Calculated properties

- Hg2Zn5S7 [R3m]: HSE06 calculated band gap 1.39 eV
- HfTiS3Se [Cm, No. 8], +5.4% shear deformation between [001] and [010]: HSE06+D3 calculated smallest direct gap 0.917 eV, energy relative to the unstrained cell 11.53 meV/atom, shear stress 3.103 GPa
- Cu2TlAlSe4 [Ama2, No. 40]: r2SCAN formation energy -0.49 eV per atom
- TiV3Mn4 [C2/m, No. 12]: r2SCAN (remark: doubtful: it includes the strain energy of another functional's geometry) formation energy -0.15 eV per atom
- YCu2BiO2Se2 [Cmm2], Cmm2 order: SevenNet-0 (machine-learned potential) bulk modulus 75 GPa
- Fe2RhCo2NiGa2 [P-4m2, No. 115]: SevenNet-l3i5 (machine-learned potential) shear modulus (Hill average) 32.04 GPa, Young's modulus (Hill average) 91.01 GPa, elastic constant C11 256.0 GPa, elastic constant C12 122.3 GPa, elastic constant C13 190.6 GPa, elastic constant C33 206.9 GPa
- SnSi4C5 [R3m, No. 160]: PBEsol elastic constant C13 60.71 GPa, elastic constant C33 493.6 GPa, elastic constant C44 121.4 GPa, Poisson's ratio (Hill average) 0.196, Vickers hardness (empirical estimate) 22.75 GPa, longitudinal speed of sound in a polycrystal 9.696 km/s
- 1T-TaTe2 [P-3m1, No. 164]: SCAN+rVV10 volume 27.0 Å³ per atom [lab value: TaTe2 (C2/m): volume 26.32 Å³/atom (diffraction)]
- tetragonal CHN, at p = 1.5 GPa: LDA (remark: without LO-TO splitting) highest zone-center phonon frequency 2836 cm⁻¹
- wolframite-type MgMoO4: PET-MAD-S 1.6 (machine-learned potential) volume 10.9 Å³ per atom [lab value: MgMoO4 (C2/m): volume 13.23 Å³/atom (293 K, diffraction)]
- SrO4 [P2/m]: r2SCAN (remark: doubtful: a missing or small moment may come from starting with too little spin, or none) formation energy -1.01 eV per atom
- Zr3TaIn2C2 [P3m1, No. 156]: SevenNet-l3i5 (machine-learned potential) lowest optical phonon at the zone centre (negative if imaginary) 45.47 cm⁻¹